DFT results

| Compound | Symmetry | Case | Method | Remark | Result | experimental value |
|---|---|---|---|---|---|---|
| MoB2O6(001) surface | P2_1, #4 | - | r2SCAN+rVV10 | - | surface energy 0.2 J/m² | - |
| Fe14Pd44BeSi | Pm, #6 | - | r2SCAN | - | formation energy -0.2 eV per atom | - |
| CsPrO2 | P6_3/mmc, #194 | - | r2SCAN | - | density 6.13 g/cm³; energy above competing phases -70 meV/atom | - |
| NaSi13C12H9 | P1, #1 | - | r2SCAN | - | magnetic moment 0.0 μB per atom | - |
| YAl(BO3)2 | R-3, #148 | - | r2SCAN | - | shear modulus 87 GPa; Young's modulus 225 GPa | - |
| BaLaPd2 | Amm2, #38 | - | r2SCAN | - | density 7.14 g/cm³; energy above competing phases 61 meV/atom; cohesive energy 4.20 eV/atom; states at Fermi level 0.65 per eV per atom | - |
| Ba3PO2N2H | Pnma | - | HSE06 | - | calculated band gap 3.8 eV | - |
| Hf2OsCd | P4/nmm, #129 | - | r2SCAN | - | formation energy -0.3 eV per atom | - |
| NaLa10Ni2Ru8Si8O | Amm2, #38 | - | r2SCAN | the magnetic order is undecided | magnetic moment 0.0 μB per atom | - |
| BaSrI4 | P212121 | (100) surface | r2SCAN+rVV10 | - | surface energy 0.3 J/m² | - |
| X1-Lu2SiO5 | - | - | r2SCAN+rVV10 | - | shear modulus 54 GPa; Young's modulus 142 GPa | Lu2SiO5 (C2/c): shear modulus = 71 GPa (polycrystal, 295 K, impulse excitation), Young's modulus = 176 GPa (polycrystal, 295 K, impulse excitation) |
| SrSiP2 | P212121 | - | r2SCANh | - | magnetic moment 0.0 μB per atom | - |
| Ca4TiN4 | P-1 | neutral N vacancy, N-rich | r2SCAN | - | formation energy 3.4 eV | - |
| Li7MgGa3Al4O15 | C2/m, #12 | - | r2SCAN | - | volume 8 Å³ per atom | - |
| BaO | P6_3/mmc, #194 | - | HSE06 | - | calculated least direct gap 3.48 eV | BaO (NaCl type, Fm-3m): smallest direct gap = 3.98 eV (single crystal, 2 K, direct gap at X point) |
| CdZn3(OH)Se3Cl | P21/m | (001) surface | HSE06, as a correction to r2SCAN+rVV10 | - | ionisation energy by HSE06 at the most stable face 7.22 eV; electron affinity by HSE06 4.68 eV | - |